Q: What does vdW-DF3-opt2 give for AlGa3S2Se4 in #8 (remark: doubtful: it includes the strain energy of another functional's geometry)?
A: The energy of formation is -0.68 eV per atom.

Task: estimate the EAM (force field) result for PtAgCu2 in #99 (remark: doubtful: it relaxed to a cell whose proportions differ from the given one's by over 8%; without LO-TO splitting).
Answer: top optical phonon 236 cm⁻¹

Task: estimate the r2SCAN result for cubic antiperovskite Mg3NSb.
Answer: volume 16.4 Å³ per atom

Q: What does r2SCAN give for HfZr4Au in #123?
A: The lattice constant a is 3.226 Å, the lattice constant c is 12.71 Å, the density is 9.293 g/cm³, the mean distance to the nearest neighbour is 3.079 Å and the mean distance from Au to its 12 nearest neighbours is 3.063 Å.

Q: What does PBEsol give for MgIr2 in Fd-3m?
A: The volume is 16.2 Å³ per atom.
Measurements on MgIr2 (P63/mmc) find a volume of 16.17 Å³/atom (diffraction).

Task: estimate the HISS+SOC result for Nb6PtGa in Pm-3.
Answer: volume 17.0 Å³ per atom

Q: What does LDA give for RuPt2RhAl2 in #115 (remark: doubtful: it includes the strain energy of another functional's geometry)?
A: The energy of formation is -0.08 eV per atom.

Task: estimate the mBEEF result for Co2N in #58.
Answer: volume 8.7 Å³ per atom
When Co2N (Pnnm) is measured, the volume is 9.52 Å³/atom (diffraction).

Q: What does SevenNet-0 (machine-learned potential) give for ordered LaIn0.5Ga0.5 in #225?
A: The volume is 29.1 Å³ per atom.

Q: What does PBEsol give for Co2NiSi3P6 in #5 (under biaxial strain of -2.4% in the (010) plane)?
A: The volume is 16.1 Å³ per atom.

Task: estimate the LAK result for Cr2TiNbHf2N6 in #5.
Answer: net moment 0.38 μB per atom

Q: What does PET-OMAD-S (machine-learned potential) give for Cu4TiTe3S in #8?
A: The transverse speed of sound in a polycrystal is 2.118 km/s and the elastic Debye temperature is 254.5 K.